First-principles data

Task: estimate the PBEsol result for Ba2AgPd3Zn4 (C222).
Answer: average volume per atom 20.7 Å^3/atom

Experiment gives Cl (Cmce) at ambient pressure a highest zone-centre phonon of 540 cm⁻¹ (15 K, Raman spectroscopy).
Q: What does HSE06+D3 give for Cl (Cmce) (at 1.5 GPa) (remark: without LO-TO splitting)?
A: The highest-frequency Γ mode without LO–TO splitting is 554 cm⁻¹.

Task: estimate the PBEsol result for Y2HfN2S2 (I4/mmm).
Answer: average volume per atom 16.8 Å^3/atom

Q: What does PET-MAD-S 1.6 (machine-learned potential) give for Sr3Hg2P4 (C2/m)?
A: The Hill shear modulus is 28.48 GPa, the Hill Young's modulus EH is 71.86 GPa, the Poisson's ratio νH in the Hill approximation is 0.262, the polycrystalline P-wave velocity is 3.873 km/s, the transverse sound velocity vt of the polycrystalline aggregate is 2.201 km/s and the θD from elastic constants is 250.0 K.

In experiments on unstrained YN (Fm-3m), the volume is 14.50 Å³/atom (diffraction).
Q: What does PBEsol give for rock-salt YN (Fm-3m) (-1% biaxial strain in the (111) plane)?
A: The average volume per atom is 14.1 Å^3/atom.

Task: estimate the PBEsol result for Sc4InGaC2 (R-3m).
Answer: bulk modulus B0 90 GPa

Q: What does PBEsol give for Ba3SiS4O (R3m) (at 1.5 GPa)?
A: The average volume per atom is 26.4 Å^3/atom.

Q: What does r2SCAN+D3(BJ) give for C6H4S4 (P-1) (at 1 GPa)?
A: The computed lowest direct bandgap is 1.733 eV.